Computed values

## TaSn2Se6 in P-3m1, No. 164
PBE+D3(BJ) results
cell parameter a: 3.709 Å
lattice parameter c: 18.20 Å
crystal density: 6.831 g/cc
⟨dNN⟩: 2.679 Å
smallest first-neighbour distance of selenium: 2.646 Å
maximum distance from Se to its first-shell neighbors: 2.697 Å

## Ag2CuSn in P21/m
LDA results
cell parameter a: 4.838 Å
unit-cell parameter b: 4.488 Å
lattice parameter c: 5.983 Å
crystal density: 10.18 g/cc
⟨dNN⟩: 2.708 Å
angle β between the conventional lattice vectors a and c: 90.46 °

## SrC2N2O2 in C2/c
PBEsol results
me*: 0.64 m₀

## α-cristobalite SiO2 in P41212, No. 92, +2% (100) biaxial strain
MS2 results
calculated min. direct gap: 5.914 eV
experiment: unstrained SiO2 (P42/mnm): optical gap 8.75 eV (single crystal, 290 K, optical absorption threshold)

## CuIn5O8 in F-43m, No. 216, +0.5% [001] uniaxial strain
PBE results
DOS near EF (about ±0.4 eV): 0.230 states/eV per atom
strain energy per atom: 0.086 meV atom⁻¹
σ_uniaxial (tensile > 0): 0.461 GPa

## BeCdHgSe3 in P3m1
PBEsol results
V/N: 24 Å3/atom

## SnCuO2 in P4mm, No. 99, cell parameters taken from SnCdO2
PBE+D3(BJ) results
⟨vF⟩: 2.683 10⁵ m/s

## anti-NiAs-type NbN, initialized in the NiAs-type phase
r²SCAN results
DOS(EF): 0.292 states/eV per atom
⟨vF⟩: 4.583 10⁵ m/s

## TiTaC2 in R-3m
PBEsol results
formation enthalpy: -0.9 eV per atom

## Hf2S3Se in P3m1, No. 156, -3% (0001) biaxial strain
PBE+D3(BJ) results
strain energy per atom: 23.06 meV atom⁻¹
average of the two in-plane principal stresses (tension taken as positive): -5.421 GPa

## Ga2AlAs3 in C222, No. 21
PBE results
directional harmonic mean hole mass ⟨1/mh*⟩⁻¹: 0.107 m₀
ΔE relative to the I-4m2 configuration: 0.551 meV atom⁻¹

## GaB3P4 in Cm, No. 8
SCAN results
remark: doubtful: it includes the strain energy of another functional's geometry
formation enthalpy: -0.3 eV per atom

## MgCdZn2S4 in P3m1, No. 156, +1.5% strain along the [11-20] axis, no transverse cell relaxation
PBE+D3(BJ)+U results
calculated min. direct gap: 1.848 eV

## CdHgI4 in C2/m, No. 12
PBE+D3(BJ) results
me*: 0.45 m₀

## FeCoPd2B2 in Fmm2, No. 42
PET-OMat-S (machine-learned potential) results
V/N: 11 Å3/atom

## Al2GaP2As in P3m1, No. 156
PBEsol results
cell parameter a: 3.911 Å
lattice parameter c: 9.575 Å
crystal density: 3.410 g/cc
⟨dNN⟩: 2.378 Å

## Fe2AlB2 in Cmmm, -0.8% biaxial strain in the (001) plane
PBE results
magnetic moment per atom: 0.5 μB/atom
experiment: Fe2AlB2 (Cmmm): net moment 0.48 μB/atom (at 2 K, by magnetometry, on a single crystal)

## Ge3Si7 in Cm, No. 8, -2.4% [010] uniaxial strain
SevenNet-l3i5 (machine-learned potential) results
V/N: 21 Å3/atom

## W5Mo2N7 in P-6m2, No. 187, external pressure of 4 GPa
r²SCAN results
change in cell volume: -1.031 %

## InGa5P3As3 in Pm, No. 6, +3% strain along the [001] axis, no transverse cell relaxation
PBEsol results
strain energy per atom: 8.261 meV atom⁻¹
σ_uniaxial (tensile > 0): 3.973 GPa

## Li7TaO6 in R3, No. 146
PBEsol results
crystal density: 4.220 g/cc
⟨dNN⟩: 1.917 Å
cell parameter a: 5.523 Å
lattice parameter c: 14.55 Å
average Ta-site bond length (6 nearest neighbors): 2.006 Å

## SnSi3Ge4 in P3m1, No. 156, +0.5% (11-20) biaxial strain
PBEsol results
calculated energy band gap: 0.0 eV

## rhombohedral InSe
LDA results
V/N: 28 Å3/atom

## Sc3AlIn2N6 in P31m, No. 157
PBEsol results
formation enthalpy: -1.1 eV per atom

## cubic CeO2, +1% [110] uniaxial strain
PBE results
remark: without LO-TO splitting
highest Γ-point phonon frequency: 421 cm^-1
experiment: unstrained CeO2 (cubic fluorite, Fm-3m): highest zone-centre phonon 464 cm⁻¹ (ceramic, 300 K, Raman scattering)

## InAl2F9 in P4/mmm, No. 123, external pressure of 6 GPa
mBJ results
directional harmonic mean hole mass ⟨1/mh*⟩⁻¹: 3.495 m₀

## KBiO2 in R-3m, No. 166
PBEsol results
V/N: 18 Å3/atom
experiment: KBiO2 (C2/c): volume 18.92 Å³/atom (diffraction)

## Fe2IrPd3Ni2 in Pmmm, No. 47
PBEsol results
DOS near EF (about ±0.2 eV): 0.924 states/eV per atom
spin polarization P close to the Fermi level: -26.89 %
largest single-site spin moment (m_max): 3.040 μ_B

## Mg2GeSnO6 in R3, No. 146
PBE results
remark: doubtful: it includes the strain energy of another functional's geometry
formation enthalpy: -1.9 eV per atom

## InB3N2P2 in Imm2
PBE+D3(BJ) results
V/N: 14 Å3/atom

## Se in P3121, No. 152, +1% [0001] uniaxial strain
r²SCAN+D3(BJ) results
remark: doubtful: it relaxed to a cell whose proportions differ from the given one's by over 8%
me*: 0.20 m₀

## RhCo3Ni4Al8 in P4/mmm, No. 123, +2.25% shear deformation between [110] and [001]
PET-OMat-S (machine-learned potential) results
strain energy per atom: 2.366 meV atom⁻¹
τ_shear: 2.764 GPa